## Cd2Al2Se3Te2 (space group P-3m1)
r²SCAN+D3(BJ) results
lowest zone-centre optic mode frequency (negative when imaginary): 28.63 cm^-1

## ordered In$_{0.6}$Al$_{0.4}$P (space group Imm2, No. 44)
PBEsol results
lowest zone-centre optic mode frequency (negative when imaginary): 58.26 cm^-1
average electronic part of the relative permittivity: 9.810
mean phonon thermal conductivity κ$_{ph}$ at a temperature of 300 K: 25.12 W/(m·K)
Tr(κ$_{L}$)/3 at 300 K with zero isotopic mass variance: 25.18 W/(m·K)
n$_{avg}$ (long-wavelength limit, mean over directions): 3.132

## CdZn$_{6}$S$_{7}$ (space group R3m, No. 160)
PBEsol results
lowest zone-centre optic mode frequency (negative when imaginary): 31.87 cm^-1

## Mg2ScSn (space group P4/mmm)
HISS results
lowest zone-centre optic mode frequency (negative when imaginary): 147.3 cm^-1

## CoAl4 (space group R-3m)
EAM (force field) results
lowest zone-centre optic mode frequency (negative when imaginary): 78.50 cm^-1

## ordered AgIn$_{0.5}$Ga$_{0.5}$SeTe (space group C2, No. 5)
PBEsol results
lowest zone-centre optic mode frequency (negative when imaginary): 24.46 cm^-1

## SnZrSe$_{4}$ (space group I$\bar{4}$, No. 82)
r2SCAN results
lowest zone-centre optic mode frequency (negative when imaginary): 43.85 cm^-1
mean phonon thermal conductivity κ$_{ph}$ at a temperature of 300 K: 0.665 W/(m·K)
in-plane (⊥ c) lattice thermal conductivity at 300 K: 0.573 W/(m·K)
κ$_{ph}$ ∥ c at 300 K: 0.849 W/(m·K)
Tr(κ$_{L}$)/3 at 300 K with zero isotopic mass variance: 0.669 W/(m·K)

## CoPt2Pd2 (space group I4mm), on the lattice of CoPt2Ni2
PBEsol results
lowest zone-centre optic mode frequency (negative when imaginary): 100.9 cm^-1

## BaHOBr (space group P6$_{3}$mc, No. 186), constrained to the SrHOBr lattice
r2SCAN results
lowest zone-centre optic mode frequency (negative when imaginary): 36.38 cm^-1

## Ta$_{4}$Cr$_{3}$ (space group P6/mmm, No. 191), +2.4% [0001] uniaxial strain
PBEsol results
lowest zone-centre optic mode frequency (negative when imaginary): 107.9 cm^-1

## ordered In$_{0.2}$Ga$_{0.8}$N (space group R3m, No. 160)
PET-MAD-S 1.6+D3(BJ) (machine-learned potential) results
lowest zone-centre optic mode frequency (negative when imaginary): 67.57 cm^-1
mean phonon thermal conductivity κ$_{ph}$ at a temperature of 300 K: 80.86 W/(m·K)
in-plane (⊥ c) lattice thermal conductivity at 300 K: 99.81 W/(m·K)
κ$_{ph}$ ∥ c at 300 K: 42.95 W/(m·K)
Tr(κ$_{L}$)/3 at 300 K with zero isotopic mass variance: 93.23 W/(m·K)
expt.: In0.2Ga0.8N (alloy, P63mc): thermal conductivity = 4.7 W/(m K) (film, doped, 125 nm, along c, 295 K, time-domain thermoreflectance)

## Ga$_{2}$AlBSb$_{4}$ (space group P$\bar{4}$2m, No. 111)
HSE06 results
lowest zone-centre optic mode frequency (negative when imaginary): 63.03 cm^-1

## ordered Sn$_{0.375}$Si$_{0.125}$Ge$_{0.5}$ (space group Cm, No. 8), +1.5% [001] uniaxial strain
PBEsol results
lowest zone-centre optic mode frequency (negative when imaginary): 34.65 cm^-1

## La$_{3}$Tl$_{3}$S$_{3}$TeSe$_{2}$ (space group Cm, No. 8), [100]–[010] shear strain: +1.8%
PBEsol results
lowest zone-centre optic mode frequency (negative when imaginary): 32.51 cm^-1
average electronic part of the relative permittivity: 8.077
n$_{avg}$ (long-wavelength limit, mean over directions): 2.842

## TiPtSe$_{4}$ (space group P$\bar{3}$m1, No. 164)
optB88-vdW results
lowest zone-centre optic mode frequency (negative when imaginary): 21.61 cm^-1

## Ta$_{3}$WCo$_{2}$ (space group Fmm2, No. 42), (001)-plane biaxial strain: -1.5%
MACE-MPA-0 (machine-learned potential) results
lowest zone-centre optic mode frequency (negative when imaginary): 92.58 cm^-1